- tetragonal P$_{2}$Sn (P$\bar{4}$2$_{1}$m): HSE06 hybrid DFT theoretical minimum direct band gap 1.90 eV, mass density 4.32 g/cm^3
- orthorhombic CuS$_{3}$TlZr (Cmcm): r2SCAN meta-GGA V/N 21.7 Å³/atom
- monoclinic MnO$_{8}$Sr$_{3}$V$_{2}$ (P2$_{1}$): r²SCAN+U maximum local magnetic moment 3.93 μ_B, saturation magnetic polarisation J$_{s}$ 0.00 T, energy advantage of parallel spin alignment over the best alternative arrangement -9 meV per magnetic atom
- rhombohedral Mg$_{13}$S$_{6}$Se$_{7}$ (R$\bar{3}$m): r2SCAN meta-GGA K$_{0}$ 72 GPa
- orthorhombic HgSe (Pnma), carriers: electrons: HSE06 with spin-orbit coupling where it matters, over all directions conduction-band effective mass 0.29 mₑ [lab value: HgSe (zinc blende, F-43m): electron mass = 0.03 m_e]
- Mo2SiSe4S2 (P-3m1): HSE06+D3 enthalpy of formation -0.74 eV atom⁻¹
- rhombohedral B$_{4}$SSc$_{3}$ (R$\bar{3}$m): r2SCAN meta-GGA mass density 3.71 g/cm^3, formation energy with respect to competing phases 67 meV atom⁻¹, crystal binding energy relative to isolated atoms 6.12 eV atom⁻¹, Fermi-level density of states 0.34 per eV per atom
- trigonal Nb$_{2}$O$_{9}$V$_{4}$ (P3c1): r²SCAN+U theoretical E$_{P}$ at the smallest direct gap 0.03 eV, theoretical energy of the absorption threshold above the fundamental gap 0.28 eV, optical birefringence at 589 nm 0.226, real part of the complex refractive index at 589 nm 2.15
- CsInSb2As2 (C2): r²SCAN+rVV10 V/N 35.5 Å³/atom
- triclinic I$_{8}$In$_{4}$LaRb (P1): r²SCAN+rVV10 K$_{0}$ 16 GPa
- rhombohedral BaSn$_{19}$Sr$_{3}$Zn$_{4}$ (R3c): r²SCAN+rVV10 V/N 31.6 Å³/atom
- rhombohedral F$_{3}$NO (R3m): r²SCAN+rVV10 net magnetic moment μ 0.00 μB per atom
- trigonal BaMgO$_{6}$PdPt (P$\bar{3}$1m): r2SCAN meta-GGA V/N 14.8 Å³/atom
- rhombohedral CTi$_{2}$Tl (R$\bar{3}$m), spin-orbit: if heavy: the Boltzmann equation for a metal (on r²SCAN's electron-phonon coupling, with PBEsol's spin-orbit correction) intrinsic (phonon-limited) resistivity ρ at 300 K 15.37 uOhm cm, electrical resistivity due to phonon scattering at 300 K in the direction of highest conductivity (r²SCAN plus any spin-orbit coupling correction) 11.73 uOhm cm, resistivity anisotropy ρ$_{max}$/ρ$_{min}$ (r2SCAN, with any spin-orbit correction) 3.45, electron λ$_{mfp}$ (300 K, r2SCAN, any SOC correction applied) 12.0 nm, electron transport relaxation time τ$_{tr}$ at 300 K (Drude model, r2SCAN, incl. any SOC correction) 22.4 fs, line resistivity at 8 nm linewidth and 300 K (square cross-section, r2SCAN with any spin-orbit coupling correction) 22.3 uOhm cm
- cubic BiTa$_{3}$ (Pm$\bar{3}$n), gap: HSE06: an index that was given by hand (remark: with an index that was given by hand) mask-induced best-focus difference between two pitches 6.0 nm, layer thickness d (OD = 3, λ = 193 nm) 55 nm, photomask dense-line image contrast 95.7 %, film n at 193 nm 1.84, imaginary refractive index k of the film at 193 nm 1.95
- monoclinic Mg$_{2}$O$_{8}$W$_{3}$ (Cm): r2SCAN meta-GGA V/N 11.2 Å³/atom
- tetragonal Al$_{2}$Sb$_{4}$SnZn (P$\bar{4}$2m): HSE06 hybrid DFT theoretical E$_{g}$ 0.34 eV
- CaIn5Pb2 (P4/mmm), (001) surface: DFT (PBEsol) work function Φ 3.76 eV
- rhombohedral As$_{2}$STe$_{2}$ (R$\bar{3}$m), scheme: MBD, parts: layers: HSE06 without dispersion (on r²SCAN+D4's structures) exfoliation energy per unit area from dispersion-uncorrected HSE06 0.9 meV/Å²
- orthorhombic GaLiSb$_{4}$ (F222): HSE06 hybrid DFT theoretical E$_{g}$ 0.72 eV
- rhombohedral Ir$_{3}$La$_{2}$Ni (11$\bar{2}$3) surface (R$\bar{3}$m), spin-restricted: r2SCAN meta-GGA work function Φ 3.06 eV
- orthorhombic I$_{4}$MgRb$_{2}$ (Pnma), spin-restricted: r²SCAN+rVV10 enthalpy of formation -1.49 eV atom⁻¹
- Cs4CuCdSnAs (P21/m): r2SCAN meta-GGA net magnetic moment μ 0.00 μB per atom
- WMoO6 (P21/c), (001) surface: r²SCAN+U ionization potential 8.06 eV
- orthorhombic BBeIr (Pnma): HSE06 hybrid DFT enthalpy of formation -0.40 eV atom⁻¹
- RbVTeO6 (Ima2): r²SCAN+U enthalpy of formation -1.87 eV atom⁻¹
- cubic Bi$_{3}$La$_{3}$Li$_{6}$O$_{24}$Te$_{4}$ (I4$_{1}$32), temperature: 300: Boltzmann equation in r²SCAN κ$_{l}$,avg (300 K, phonon BTE, r2SCAN) 0.93 W/mK, worst-direction phonon thermal conductivity k$_{ph}$ at 300 K (Boltzmann transport, r2SCAN) 0.93 W/mK, κ$_{ph}$ anisotropy ratio (max/min, 300 K, r2SCAN-BTE) 1.00, mean relative phonon linewidth at 300 K (r2SCAN) 6.7 %, relative coherence contribution to the lattice thermal conductivity at 300 K (r2SCAN) 76 %
- KCuAl2Te4 (I41/acd): HSE06 hybrid DFT theoretical E$_{g}$ 2.58 eV
- tetragonal ordered AgHg$_{0.75}$Zn$_{0.25}$AuO$_{4}$ (P$\bar{4}$): r²SCAN+rVV10 V/N 12.5 Å³/atom
- cubic CuK$_{3}$O (Pm$\bar{3}$m): r2SCAN meta-GGA mass density 2.24 g/cm^3, formation energy with respect to competing phases 255 meV atom⁻¹, crystal binding energy relative to isolated atoms 2.32 eV atom⁻¹
- B1 NZr: r2SCAN meta-GGA K$_{0}$ 264 GPa [lab value: bulk modulus = 216 GPa (single crystal, from measured single-crystal elastic constants)]
- cubic BiCdIr (F$\bar{4}$3m): r²SCAN+rVV10, with independent particles imaginary refractive index k of the film at 248 nm 1.53, film n at 248 nm 2.09